Cd5Hg2Se7 (R3m); TASK; calculated E_g^dir 0.899 eV
CdBiAsO5 (P-1), -1.5% biaxial strain in the (001) plane; hybrid DFT (HSE06); calculated E_g^dir 4.622 eV
HgClI (P2_1/m); hybrid DFT (HSE06); calculated E_g^dir 2.988 eV
pyrite-type SnO2 (Pa-3); GW (G0W0@r2SCAN); calculated E_g^dir 2.748 eV [lab value: SnO2 (tetragonal, P42/mnm): band gap 3.6 eV]
In2WO6 (C2/m); DFT (PBEsol); calculated E_g^dir 1.810 eV
C14H18Ag2Cl4N2 (C2/m), +3% biaxial strain in the (001) plane; r2SCAN+D3(BJ); calculated E_g^dir 0.876 eV
GaIn3AlN5 (R3m), -1.5% uniaxial strain along [11-20]; hybrid DFT (HSE06); calculated E_g^dir 1.104 eV; energy difference ΔE with respect to the unstrained lattice 1.936 meV per atom; uniaxial stress (tension positive) -3.065 GPa
ordered Ga0.4Al0.6P (Cm), -1.5% uniaxial strain along [100]; hybrid DFT (HSE06); calculated E_g^dir 2.875 eV; median optical excitation energy 5.561 eV
andalusite (Al2SiO5), at 8 GPa; hybrid DFT (HSE06); calculated E_g^dir 7.036 eV; median optical excitation energy 15.71 eV [lab value: Al2SiO5 (andalusite, Pnnm) at ambient pressure: band gap 9.2 eV (300 K, normal-incidence specular reflectance)]
AgGaSe2 (P-4m2); r2SCAN0; calculated E_g^dir 1.925 eV [lab value: AgGaSe2 (I-42d): band gap 1.79 eV (single crystal, 80 K, optical absorption edge)]
RbNaSc2S4 (P-6m2); hybrid DFT (HSE06); calculated E_g^dir 3.600 eV
Ba2OsN2 (I4/mmm); ωB97X; calculated E_g^dir 5.141 eV
SrGeTe2 (P4/mmm); DFT (PBEsol); calculated E_g^dir 0.876 eV
stannite Cu2HgSiTe4, -1% uniaxial strain along [100]; hybrid DFT (HSE06); calculated E_g^dir 0.863 eV; energy difference ΔE with respect to the unstrained lattice 0.381 meV per atom; uniaxial stress (tension positive) -0.361 GPa
Ag5PO4F2 (Amm2), +3% uniaxial strain along [100]; DFT (r2SCAN); calculated E_g^dir 0.530 eV
HgCd5S2Te4 (P3m1); TASK; calculated E_g^dir 1.143 eV
C5H3I2N (Fmm2), -0.75% uniaxial strain along [100]; LAK; calculated E_g^dir 3.774 eV
ordered Cd0.25Zn0.75O (P-4m2), -0.75% biaxial strain in the (001) plane; PBE0; calculated E_g^dir 2.478 eV; median optical excitation energy 9.537 eV [lab value: Cd0.25Zn0.75O (alloy, P63mc): band gap 2.46 eV (film, near-band-edge luminescence)]
PbAg2SnS4 (I222); MGGAC; calculated E_g^dir 1.321 eV
Ga5AlB2N8 (P3m1), at 3 GPa; TASK; calculated E_g^dir 3.750 eV
Al2TeO6 (P-31m), +1.5% biaxial strain in the (11-20) plane; DFT (r2SCAN); calculated E_g^dir 2.272 eV
ScHI2 (R3m), +1.5% shear strain between [1-100] and [0001]; HSE03; calculated E_g^dir 3.127 eV; hole effective mass m_h* harmonically averaged over directions 0.895 m₀
C20H18F2N2O4 (P-1); HSE06+D3(BJ); calculated E_g^dir 2.183 eV
Cd4ZnHgSe5Te (Cm); hybrid DFT (HSE06); calculated E_g^dir 0.975 eV
tetradymite-type Bi2Te2Se (R-3m), +4.5% uniaxial strain along [11-20], other dimensions held; PBE0; calculated E_g^dir 1.058 eV [lab value: unstrained Bi2Te2Se (R-3m): band gap 0.29 eV (maximum of Bi2Te3-Bi2Se3 alloy series, near this composition)]
Mo3SSe5 (Cm); DFT (r2SCAN); calculated E_g^dir 1.540 eV
AgCuHgSnTe4 (I-4); hybrid DFT (HSE06); calculated E_g^dir 0.269 eV
C4Cl6Ge2O4Ru (P21/c), at 2 GPa; HSEsol; calculated E_g^dir 4.367 eV
beta-GeTe; HSEsol; calculated E_g^dir 0.370 eV
Cu2GeSe3 (Cmc2_1), -1% biaxial strain in the (010) plane; N12-SX; calculated E_g^dir 0.936 eV [lab value: unstrained Cu2GeSe3 (Imm2): band gap 0.78 eV (direct)]
BaRa2Ga3Si3H3 (R3); hybrid DFT (HSE06); calculated E_g^dir 1.536 eV
Pb2SnSTe2 (I4/mmm); hybrid DFT (HSE06); calculated E_g^dir 0.564 eV